{"formula": "AlF₂I(ads) → AlF₂(ads) + I(ads) on NiAl(110) with mixed Al/Ni termination", "xc": "harmonic transition-state theory on rev-vdW-DF2", "remark": "this method missed its lab check on barriers; a bond is so stretched that an adsorbate may be little more than its pieces", "log10 of the forward rate coefficient in s⁻¹ at 200 °C": 10.8, "log10 of the forward rate coefficient in s⁻¹ at 300 °C": 11.1, "log10 of the forward rate coefficient in s⁻¹ at 400 °C": 11.3}
{"formula": "amorphous indium gallium zinc oxide with an atomic ratio of In:Ga:Zn = 4:1:1", "case": "Zn atom (with a share of the trapped electrons; neighbours O at 1.94, 1.98 and 2.02 Å; nearest metal In at 2.80 Å; 2.51 Å from the defect) at interstitial H (charge -1; as a hydroxyl; nearest metals In at 2.3 Å, Zn at 2.4 Å, In at 2.5 Å, Zn at 2.5 Å and In at 2.7 Å)", "xc": "HSE06 ΔSCF on r2SCAN geometries", "remark": "not checked against measurements; a learned potential made the glass; it may ionize in a larger cell; metals trap two of the electrons, and in HSE06 such forms are almost never as stable as charge +1; without the cell's charged background, about 0.2 eV higher per unit of positive charge", "Zn 2p core-level binding energy shift relative to the Zn average in the defect-free film [eV]": -0.51}
{"formula": "LiPt₇", "sg": "Fm-3m, no. 225", "measured": "a = 7.725 Å (diffraction)", "xc": "r²SCAN", "unit cell dimension a [Å]": 7.7973}
{"formula": "amorphous GaZnO_x (Ga/Zn = 1/2)", "case": "Zn atom (bonded to 3 O and 1 H; to 4 O without the defect; 1.76 Å from the defect) at an O vacancy holding one H (charge -1; as H on metal; the missing O was bonded to 1 Ga and 3 Zn; nearest metals Zn at 1.5 Å, Zn at 1.6 Å, Zn at 1.8 Å, Zn at 2.0 Å and Zn at 3.3 Å)", "xc": "r²SCAN", "remark": "not checked against measurements; a learned potential made the glass; metals trap two of the electrons, and in HSE06 such forms are almost never as stable as charge +1; without the cell's charged background, about 0.2 eV higher per unit of positive charge; with the core hole its sign may differ", "initial-state zinc 1s core-electron binding energy minus its mean value in the film without defects [eV]": 0.44, "Zn 1s binding energy shift in the initial-state approximation, relative to the same atom without the defect [eV]": 0.21}